Computed values

| formula | space group | case | experiment | method | remark | result |
|---|---|---|---|---|---|---|
| Hf3W2Tc4Zn | P4mm | - | - | r2SCAN | - | E_f -0.3 eV atom⁻¹ |
| orthorhombic BaC2 | Cmmm, No. 65 | - | - | r2SCAN | - | calculated E_g (direct) 2.13 eV |
| monoclinic Li2VMo3N6 | Cm, No. 8 | - | - | PBEsol | - | ρ 6.71 g cm⁻³; ΔE vs. competing phases -60 meV/atom; DOS(E_F) 0.43 per eV per atom |
| orthorhombic BaFe2TeO6 | Cmc21, No. 36 | - | - | r2SCAN | - | cell volume per atom 13 Å³/atom |
| monoclinic CaMnTiN3 | C2/m, No. 12 | - | - | r2SCAN+U | - | E_f -1.1 eV atom⁻¹ |
| Ti5Mn2Pd3 | R-3m | double counting: fixed, bands: r2scan, kelvin: 600 | - | r2SCAN+DMFT at 600 K with a fixed double counting, paramagnetic | - | calculated paramagnetic-phase band gap from dynamical mean-field theory 0.0 eV; mass enhancement m*/m from DFT+DMFT 1.20; max. long-lived local moment m_z (DMFT, PM phase) 0.18 μB; maximum root-mean-square z component of the instantaneous local moment in DMFT 1.85 μB |
| ThNi2 | P6/mmm | compare: structure | volume 17.47 Å³/atom (diffraction) | LDA | - | volume in the local-density approximation 17.13 Å³/atom; formation energy in the local density approximation -0.407 eV atom⁻¹ |
| tetragonal ZnSnP2 | P-4m2, No. 115 | - | ZnSnP2 (chalcopyrite, I-42d): density 4.53 g/cm³ (from lattice constants) | r2SCAN | - | ρ 4.53 g cm⁻³; ΔE vs. competing phases -24 meV/atom; cohesive energy E_c 3.14 eV atom⁻¹ |
| triclinic Na2Ca6Mg3MnIr4O24 | P-1, No. 2 | - | - | r2SCAN | - | maximum local magnetic moment 2.62 μB; saturation magnetic polarisation J_s 0.08 T; lowest energy among non-FM spin configurations, referenced to FM -48 meV per magnetic atom |
| orthorhombic Cr2BC | Cmcm, No. 63 | - | - | r2SCAN | - | cell volume per atom 9 Å³/atom |
| triclinic As4Te4 | P-1, No. 2 | spin-unpolarized | - | r2SCAN+rVV10 | - | shear modulus G 8.7 GPa; Young's modulus of elasticity 22 GPa |
| monoclinic Fe3TaSe5 | C2, No. 5 | - | - | r2SCAN+rVV10 | - | ρ 6.20 g cm⁻³; ΔE vs. competing phases 33 meV/atom; cohesive energy E_c 4.60 eV atom⁻¹; DOS(E_F) 0.27 per eV per atom |
| monoclinic Ga4Ge3 | C2/m, No. 12 | - | - | r2SCAN | - | net magnetic moment μ 0.0 Bohr magnetons per atom |
| hexagonal Co3Ni4B3 | P63mc, No. 186 | (11-20) surface plane | - | r2SCAN | - | surface formation energy 2.5 J m⁻² |
| tetragonal Cu4AgZn4Ga | P4/m, No. 83 | - | - | r2SCAN+rVV10 | - | B_0 132 GPa |
| monoclinic Ti3O5 | Cm, No. 8 | - | - | r2SCAN+U | - | net magnetic moment μ 0.0 Bohr magnetons per atom |
| tetragonal Hf3Co4Ru2Sn3 | I4/mmm, No. 139 | - | - | r2SCAN | - | calculated energy band gap 0.0 eV |
| rhombohedral Fe3MoO6 | R-3, No. 148 | - | - | HSE06 | the magnetic order is undecided | maximum local magnetic moment 4.00 μB; saturation magnetic polarisation J_s 1.28 T |
| trigonal Sr3As4O12I2 | P-3, No. 147 | - | - | r2SCAN+rVV10 | - | cell volume per atom 17 Å³/atom |
| rhombohedral Sr2Sn2Te | R-3m, No. 166 | - | - | r2SCAN | - | shear modulus G 23 GPa; Young's modulus of elasticity 57 GPa |
| Rb3K11(Se3)(PO4)4 | P1 | - | - | r2SCAN | - | E_f -2.2 eV atom⁻¹ |
| trigonal ScCoAsTe | P3m1, No. 156 | - | - | r2SCAN | - | B_0 66 GPa |
| tetragonal AgCrVO4 | P4/nmm, No. 129 | - | - | r2SCAN+U | - | ρ 5.40 g cm⁻³; ΔE vs. competing phases 311 meV/atom |
| cubic Mg3SnO | Pm-3m, No. 221 | - | - | r2SCAN+rVV10 | - | calculated energy band gap 0.0 eV |